r2SCAN+rVV10 gives KTiO3 in P4mm a mean atomic volume of 14.6 Å³/atom.
PET-OMat-S (machine-learned potential) predicts that ZnTe in F-43m has a mean atomic volume of 29.5 Å³/atom. Measurements on it find a volume of 28.08 Å³/atom (diffraction).
GGA-PBEsol predicts that Re3Ir in I4/mmm (under biaxial strain of +1% in the (001) plane) has a mean atomic volume of 14.6 Å³/atom.
GGA-PBE gives wurtzite ZnSe in P63mc a mean atomic volume of 23.5 Å³/atom. Experiment gives it a volume of 22.39 Å³/atom (diffraction).
MACE-MPA-0 (machine-learned potential) gives Ge3SiO8 in Pmm2 a mean atomic volume of 9.3 Å³/atom.
SevenNet-0 (machine-learned potential) gives lithium metathiogermanate (Li2GeS3) in Cc a mean atomic volume of 21.0 Å³/atom.
GGA-PBE gives lithium metatantalate (LiTaO3) in Cmcm a mean atomic volume of 14.4 Å³/atom. Experimentally, LiTaO3 (R3c) has a volume of 10.56 Å³/atom (diffraction).
GGA-PBE predicts that rock-salt TaC in Fm-3m has a mean atomic volume of 11.2 Å³/atom. Experiment gives it a volume of 11.04 Å³/atom (diffraction).
GGA-PBEsol predicts that cubic spinel cadmium indium oxide has a mean atomic volume of 13.9 Å³/atom. Experiment gives CdIn2O4 (Fd-3m) a volume of 13.75 Å³/atom (diffraction).
PET-OMat-S (machine-learned potential) predicts that RuCo2NiSi8 in R3m has a mean atomic volume of 13.5 Å³/atom.
PET-OMAD-S (machine-learned potential) predicts that yttrium orthoniobate (YNbO4) in Cmmm (under 5 GPa pressure) has a mean atomic volume of 12.7 Å³/atom. Experimentally, YNbO4 (C2/c) at ambient pressure has a volume of 12.36 Å³/atom (diffraction).
GGA-PBE predicts that defect chalcopyrite zinc gallium sulfide in I-4 has a mean atomic volume of 21.6 Å³/atom.